formula	symmetry	system	theory	remark	result	experiment
Ru2Al3 intermetallic	I4/mmm, tetragonal	(001) surface	learned potential, on a structure that it relaxed and DFT didn't	-	E_ads(H) (MLIP relaxation and energy) -0.03 eV; MLIP adsorption energy of CH3 (MLIP-relaxed structure) 0.26 eV; difference in adsorption energies (H minus CH3) from geometry optimisation with a machine-learned force field -0.29 eV	-
calcium lanthanum silicide (CaLaSi2)	Pmmn, orthorhombic	-	r2SCAN	the magnetic order is undecided	magnetic moment per atom 0.13 μ_B/atom	-
Tl-doped SnO (10^17.5 cm⁻³) grown at 400 °C with an anion share of 1	-	-	VASP (PBEsol with hybrid band edges)	in holes, at the solubility limit	common logarithm of the doping limit per cubic centimetre 18.72	-
NiGa2	P4/mmm	-	r2SCAN	-	magnetic moment per atom 0.00 μ_B/atom	-
IrGeAs	Pmn21, orthorhombic	-	r2SCAN	-	magnetic moment per atom 0.00 μ_B/atom	-
CaNiTeO6	P312, trigonal	-	r2SCAN+U	-	ΔE_f -1.65 eV per atom	-
manganese dichloride	P-3m1, trigonal	-	r2SCAN+U	-	mass density 2.87 g cm⁻³; energy relative to competing phases -527 meV/atom	MnCl2 (C19, R-3m): density = 2.977 g/cm³
KRaBaPt intermetallic	P3m1, trigonal	-	PBEsol	-	computed energy band gap 0.00 eV	-
GaP–GaAs alloy (24% GaAs) doped with Be to 10^17.25 cm⁻³, grown at 800 °C, anion share 0.4 and a hydrogen partial pressure of 10^−1 bar, with a post-growth anneal at 550 °C	-	-	HSE (33% exact exchange) defect energies in mass action	-	decimal logarithm of the hole number density per cubic centimetre 17.22; supersaturation of the dopant -0.799 eV	-
platinum silicide (Pt5Si2)	C2/c, monoclinic	(111) surface	r2SCAN	-	surface energy 1.49 J m⁻²	-
ScAlCO	R-3m	-	r2SCAN+rVV10	-	ΔE_f -1.79 eV per atom	-
lithium ruthenium germanide (Li2RuGe)	F-43m, cubic	(111) surface	r2SCAN	-	surface energy 0.89 J m⁻²	-
threefold F beside Ti in polar HfO2 at Δμ(O) = −4.5 eV	-	-	our DFT code (r2SCAN, Freysoldt)	-	thermal ionisation energy of the first trapped electron 2.10 eV; lattice relaxation energy for the first electron 0.876 eV; E_bind 0.0635 eV	-
NaLiScO2F	P3m1, trigonal	-	r2SCAN	-	atomic volume 10.7 Å³ per atom	-
silver cobalt sulfide (AgCoS2)	R3m, rhombohedral	-	r2SCAN+rVV10	-	atomic volume 16.1 Å³ per atom	-
CuGeI3	P3m1, trigonal	-	r2SCAN+rVV10	-	mass density 5.36 g cm⁻³; energy relative to competing phases 35 meV/atom; crystal binding energy relative to isolated atoms 2.74 eV per atom	-
Bi2P4O13	C2/c, monoclinic	-	r2SCAN	-	ΔE_f -2.15 eV per atom	-
Th2SbO2	I4/mmm, tetragonal	(001) surface	r2SCAN	-	surface energy 1.10 J m⁻²	-
NaCl-type cerium monosulfide	-	-	r2SCAN	-	atomic volume 24.5 Å³ per atom	volume = 24.11 Å³/atom (diffraction)
half-Heusler MnIrSn	-	-	r2SCAN	-	computed energy band gap 0.00 eV	-
CsHf2N3	P-3m1	-	PBEsol, harmonic	-	lowest Γ-point optical phonon frequency (PBEsol, negative if imaginary) 49 cm⁻¹; highest Γ-point phonon frequency without LO-TO splitting (PBEsol) 615 cm⁻¹; PBEsol-calculated frequency of the lowest-lying cell-doubling phonon (negative for an unstable mode) 28 cm⁻¹; largest imaginary phonon frequency from PBEsol (shown as negative, 0 if none) 0 cm⁻¹; PBEsol highest phonon frequency ω_max 651 cm⁻¹; average phonon frequency (PBEsol) 305 cm⁻¹	-
Ni3B12S8	R-3m	(02-21) surface, no spin	r2SCAN	-	E_vac − E_F 5.62 eV	-
SiMe(CF3)(NMe2)2, 100 °C	-	-	our DFT code (PBE-D3)	-	saddle-point energy on oxide 0.10 eV; reaction energy (oxide surface) -0.65 eV; base-10 logarithm of the selectivity for oxide 8.01	-
1 µm of Al4As3Sb, doped to 1e15 cm⁻³	-	-	PBE bands matched to HSE06, with golden-rule ionisation and PBE phonon scattering in an energy-diffusion equation	-	field required for a hole-initiated impact ionization coefficient of 10⁴/cm 0.551 MV/cm	-